Simulation summary

| Formula | Symmetry | Case | Functional | Remark | Result | measured |
|---|---|---|---|---|---|---|
| LaPt₂Ge (001) | Pnma, No. 62 | 8.8 Å thick | PBEsol | - | specific surface energy 1.28 J/m2 | - |
| Sr₂ScNbO₆ | P2₁/c, No. 14 | - | r2SCAN | - | length of lattice vector a 5.701 angstrom; lattice parameter b 5.706 angstrom; unit cell dimension c 9.861 angstrom | a = 5.697, b = 5.696 Å (X-ray powder diffraction, on the paper's own axes) |
| Ba₄SnP (101) | P4/mmm, No. 123 | 9.1 Å thick | r2SCAN | - | specific surface energy 0.35 J/m2 | - |
| CuInGa₃ (010) | P2₁/m, No. 11 | 5.8 Å thick | HSE06 | doubtful: it includes the strain energy of another functional's geometry | specific surface energy 0.66 J/m2 | - |